[HSE] tetragonal Cu₂SnGaP₄ in I4̄, in the Cu₂SnSiP₄ lattice: density of states within about 0.2 eV of the Fermi level = 0.380 states/eV per atom
[rVV10] PbZnTe2 in P3m1 (remark: without LO-TO splitting): highest zone-center phonon = 194 cm⁻¹
[r²SCAN] wurtzite AlN in P63mc, -1% uniaxial strain along [0001]: mean transverse strain = 0.200 %
[optB88-vdW] SrCu2O3 in Pmmn, -1% uniaxial strain along [001]: density of states within about 0.4 eV of the Fermi level = 0.297 states/eV per atom
[GGA-PBEsol] CsKSbH in P3m1: hole mass (harmonic mean over directions) = 1.216 m_e, elastic constant C11 = 21.79 GPa, elastic constant C12 = 7.80 GPa, elastic constant C13 = 0.42 GPa, elastic constant C33 = 12.33 GPa
[rVV10] monoclinic ZrPt₂S₄Se₂ in Cm: shear modulus (Hill average) = 17.27 GPa, Young's modulus (Hill average) = 45.42 GPa, Poisson's ratio (Hill average) = 0.315
[HISS] TaSnSe2 in P-6m2: elastic constant C13 = 21.05 GPa, elastic constant C33 = 169.9 GPa, elastic constant C44 = 9.49 GPa, Poisson's ratio (Hill average) = 0.314
[r²SCAN] rhombohedral InB₄NAs₄ in R3m (remark: without LO-TO splitting): highest zone-center phonon = 945 cm⁻¹
[LAK] tetragonal CuTlSe₂ in P4̄m2 (remark: doubtful: it includes the strain energy of another functional's geometry): formation energy = -0.27 eV per atom; vs experiment: CuTlSe2 (I-42d): formation enthalpy -98 kJ/mol (at 298 K, by electromotive force measurements)
[r²SCAN] rhombohedral NbB₃ in R3̄m (remark: without LO-TO splitting): highest zone-center phonon = 853 cm⁻¹
[HISS] hexagonal pentacopper silicide in P6̄2m: lowest optical phonon at the zone centre (negative if imaginary) = 110.3 cm⁻¹
[HSE] Cr3Si-type Nb₃Rh, (111) biaxial strain, ε = +2%: density of states within about 0.2 eV of the Fermi level = 0.408 states/eV per atom, energy relative to the unstrained cell = 12.90 meV/atom, mean in-plane stress, positive in tension = 6.082 GPa
[GGA-PBEsol] orthorhombic ordered Rb₀.₅K₀.₅BrF in Cmcm, (100) biaxial strain, ε = +1.5%: volume = 25.5 Å³ per atom
[B3LYP] MgZnO2 in P4/mmm, +3% uniaxial strain along [110], other dimensions held: calculated smallest direct gap = 4.732 eV; vs experiment: MgZnO2 (alloy, P63mc): band gap 4.5 eV (film)
[PET-MAD-S 1.6 (machine-learned potential)] monoclinic Ba₂SrPbTe₃S in Pm: transverse speed of sound in a polycrystal = 1.876 km/s, elastic Debye temperature = 185.6 K
[HISS] orthorhombic Mg₆ZnSn in Amm2: calculated band gap = 0.00 eV
[r²SCAN] Mg2AgZn2Hg in C2/m, +2.25% biaxial strain in the (001) plane (remark: doubtful): energy relative to the unstrained cell = 8.596 meV/atom
[HSE] tetragonal LiLa₂AgO₂Se₂ in P4̄m2: calculated smallest direct gap = 3.000 eV
[GGA-PBEsol] BiAlO3 in P4mm, at 5 GPa: volume = 10.6 Å³ per atom
[MACE-MPA-0 (machine-learned potential)] tetragonal Ba₂Sr₂P₂O in I4/mmm: shear modulus (Hill average) = 29.52 GPa, Young's modulus (Hill average) = 73.62 GPa, elastic constant C11 = 108.3 GPa, elastic constant C12 = 28.17 GPa, elastic constant C13 = 23.47 GPa, elastic constant C33 = 76.63 GPa
[evGW@r2SCAN] triclinic MgGaAlSeSTe₂ in P1, (010) biaxial strain, ε = +1%: calculated band gap = 3.44 eV
[LDA] orthorhombic ZnCuSb₂ in Amm2: density of states within about 0.2 eV of the Fermi level = 0.322 states/eV per atom, mean Fermi velocity = 9.742 10⁵ m/s
[rVV10] monoclinic hafnium diselenide in P2₁/c (remark: doubtful: it includes the strain energy of another functional's geometry): formation energy = -1.14 eV per atom
[GGA-PBEsol] monoclinic ordered Ga₀.₄Al₀.₆As in Cm: shortest distance from As to its first shell of neighbours = 2.451 Å, longest distance from As to its first shell of neighbours = 2.459 Å
[BEEF-vdW] rhombohedral CuAlSn₂O₆ in R3: formation energy = -1.68 eV per atom
[r²SCAN] orthorhombic RbNa₂H₃ in Immm: volume = 18.3 Å³ per atom
[r²SCAN] zincblende beryllium sulfide, (110) biaxial strain, ε = +2%: volume = 14.9 Å³ per atom
[GGA-PBEsol] orthorhombic ordered PbSe₀.₆Te₀.₄ in Immm, under 2 GPa pressure (remark: doubtful: the gap is so narrow that the bands may be crossed or inverted): calculated smallest direct gap = 0.096 eV
[EAM (force field)] orthorhombic Co₅Al in Cmmm: volume = 12.0 Å³ per atom
[PET-OMat-S (machine-learned potential)] cubic Cu₃Ti in Fm3̄m: elastic constant C44 = 88.07 GPa, Poisson's ratio (Hill average) = 0.375
[MACE-MPA-0+D3(BJ) (machine-learned potential)] orthorhombic KInO₂ in Pna2₁: volume = 17.9 Å³ per atom
[r2SCANh] orthorhombic ordered In₀.₆Ga₀.₄P₀.₆As₀.₄ in Imm2: calculated band gap = 1.30 eV